Calculated properties

crystal  space group  system  method  remark  result  experiment
Cu3SrBaO5  Amm2  -  r2SCAN  without LO-TO splitting  top zone-centre optical mode 602 1/cm  -
GaN  R3m  with the lattice vectors of AlN  PBEsol  -  static k value 9.3  unstrained GaN (wurtzite, P63mc): static permittivity 10
PbNi2Sc  Fm-3m  -  HSE06  -  N(E) within ~0.2 eV of EF 0.413 states/eV per atom; mean carrier speed at the Fermi energy 5.744 10⁵ m/s; isotropic shear modulus μ (Hill approximation) 49.20 GPa; Hill Young's modulus EH 130.7 GPa; elastic tensor component C11 167.4 GPa; elastic tensor component C12 106.1 GPa  -
SnZr2S6  C2/m  -  r²SCAN+D3(BJ)  -  density 3.959 g/cc; nearest-neighbor distance averaged over all atoms 2.533 Å; lattice constant a 19.19 Å; b 3.659 Å; length of lattice vector c 5.896 Å; β (conventional cell) 90.74 deg  -
TaNiCuAl  F-43m  -  LDA  -  N(E) within ~0.2 eV of EF 0.473 states/eV per atom; mean carrier speed at the Fermi energy 4.487 10⁵ m/s; isotropic shear modulus μ (Hill approximation) 60.14 GPa; Hill Young's modulus EH 164.4 GPa; elastic tensor component C11 246.1 GPa; elastic tensor component C12 185.3 GPa  -
CdSn2IBr5  Cm  -  rVV10  -  ΔHf -1.04 eV atom⁻¹  -
In2CuSbSe2  I-4m2  -  SOGGA  -  V/N 27.1 Å³/atom  -
Heusler SnPd2Hf  Fm-3m  -  PBEsol+D3(BJ)-ATM  without LO-TO splitting  top zone-centre optical mode 156 1/cm  -
Al5MoSc2  I4mm  with the lattice vectors of Sc2MoGa5  PBEsol  -  N(E) within ~0.2 eV of EF 0.479 states/eV per atom  -
TaNiSi  F-43m  -  HISS  -  K0 217 GPa  -
Sn3CdZn2O6  P3m1  -  PBEsol  -  V/N 15.6 Å³/atom  -
PtSr2O4  Cmmm  -  SG4  -  me* 1.84 m0  -
ZrMo2VSi4  Pmm2  -  optPBE-vdW  doubtful: it includes the strain energy of another functional's geometry  ΔHf -0.18 eV atom⁻¹  -
TiZrTe4  P2/m  -  rVV10  -  lattice constant a 6.650 Å; b 3.926 Å; length of lattice vector c 6.816 Å; density 6.060 g/cc; nearest-neighbor distance averaged over all atoms 2.843 Å; β (conventional cell) 90.04 deg  c = 6.55 Å (X-ray diffraction, on the paper's own axes)
Zn3SeTe2  P3m1  -  HSE06  -  calculated bandgap energy 1.58 eV  -
Al2Ag2SSe3  C2  under uniaxial strain of +3.6% in the [100] direction, other dimensions fixed  PBEsol  doubtful  relative permittivity εr (electronic contribution, averaged over directions) 7.091; directionally averaged long-wavelength refractive index 2.663  -